First-principles data

- CuBr-IV in P4/nmm, +0.75% biaxial strain in the (001) plane: r2SCAN+D3(BJ) atomic volume 21.3 A^3/atom [expt.: unstrained CuBr (F-43m): volume 23.09 Å³/atom (diffraction)]
- Bi8Te9 in R-3m, +2% biaxial strain in the (0001) plane: PET-OMAD-S+D3(BJ) (machine-learned potential) atomic volume 32.0 A^3/atom [expt.: unstrained Bi8Te9 (R-3m): volume 34.02 Å³/atom (diffraction)]
- Tl3TaSe4 in I-43m: RPBE atomic volume 35.8 A^3/atom
- bct Sn in I4/mmm: DFT-r2SCAN atomic volume 26.9 A^3/atom [expt.: volume 29.51 Å³/atom (diffraction)]
- In4Ga4SSe7 in P3m1: r2SCAN+D3(BJ) atomic volume 26.6 A^3/atom
- W3MoSi8 in Cmmm, -0.5% biaxial strain in the (100) plane: PET-MAD-S 1.6 (machine-learned potential) atomic volume 13.2 A^3/atom
- beta-NaS in P63/mmc, +3% biaxial strain in the (0001) plane: CHGNet 0.3.0 (machine-learned potential) atomic volume 23.4 A^3/atom [expt.: unstrained NaS (R-3m): volume 26.23 Å³/atom (diffraction)]
- In5AlN2Sb4 in P3m1: DFT-PBEsol atomic volume 27.1 A^3/atom
- ZrTiO4 in P63mc: DFT-PBEsol atomic volume 27.2 A^3/atom
- Cs6OCl4 in R-3c: SevenNet-0 (machine-learned potential) atomic volume 41.1 A^3/atom [expt.: volume 38.18 Å³/atom (diffraction)]
- B1 CaS: DFT-PBE atomic volume 23.4 A^3/atom [expt.: volume 23.03 Å³/atom (diffraction)]
- LaF3 in Pm-3m: AM05 atomic volume 25.4 A^3/atom [expt.: LaF3 (P-3c1): volume 13.69 Å³/atom (diffraction)]
- cubic perovskite CsCaCl3 in Pm-3m: DFT (LDA) atomic volume 28.9 A^3/atom
- CsAlO2 in Fd-3m: PW91 atomic volume 17.3 A^3/atom [expt.: volume 16.60 Å³/atom (diffraction)]
- Pd2Te2SeS in Pm: PET-MAD-S 1.6 (machine-learned potential) atomic volume 22.0 A^3/atom
- Cd5SeTe4 in R3m: bond-order (force field) atomic volume 32.7 A^3/atom
- TaNb3P4 in C2, -1.5% uniaxial strain along [100]: DFT-PBEsol atomic volume 15.4 A^3/atom
- TiO2 in P6422, -3% biaxial strain in the (0001) plane: GFN1-xTB (tight binding) atomic volume 16.5 A^3/atom [expt.: unstrained TiO2 (P42/mnm): volume 10.38 Å³/atom (diffraction)]
- Gd2NdRhGa10 in Pmmm: PBE+U atomic volume 20.3 A^3/atom
- Sr3LaTaAl3O12 in Amm2, -0.8% uniaxial strain along [100]: MACE-MPA-0 (machine-learned potential) atomic volume 11.8 A^3/atom
- Ge5Si2C in P3m1, +1.5% uniaxial strain along [11-20]: DFT-PBEsol atomic volume 19.6 A^3/atom
- cubic perovskite SrNbO3 in Pm-3m, +0.5% biaxial strain in the (001) plane: DFT-PBE atomic volume 13.5 A^3/atom [expt.: unstrained SrNbO3 (Pnma): volume 13.07 Å³/atom (diffraction)]
- ReSb4 in P-1: DFT-PBEsol atomic volume 26.0 A^3/atom
- Nb3V3Fe5Zn in R3m: DFT-PBE atomic volume 13.7 A^3/atom
- Ga2PAs in P3m1: DFT-PBEsol atomic volume 21.4 A^3/atom
- anti-NiAs-type NbN, at 10 GPa: PET-OMAD-S (machine-learned potential) atomic volume 10.1 A^3/atom [expt.: NbN (P63/mmc) at ambient pressure: volume 10.55 Å³/atom (diffraction)]
- rock-salt BaTe in Fm-3m: SevenNet-0 (machine-learned potential) atomic volume 44.3 A^3/atom [expt.: volume 42.62 Å³/atom (diffraction)]
- LaYGa2O6 in P4/mmm, at 9 GPa: DFT-PBEsol atomic volume 10.8 A^3/atom
- Ge5SiN8 in F-43m: PET-MAD-S 1.6+D3(BJ) (machine-learned potential) atomic volume 9.5 A^3/atom
- Gd3CrSb5 in P63/mcm: PBE+U atomic volume 25.9 A^3/atom
- Ru2PtCoAl in I4mm: DFT-PBE (remark: doubtful: it relaxed to a cell whose proportions differ from the given one's by over 8%) atomic volume 13.6 A^3/atom
- Pt3PdZn4 in Pmm2: DFT-PBEsol atomic volume 14.1 A^3/atom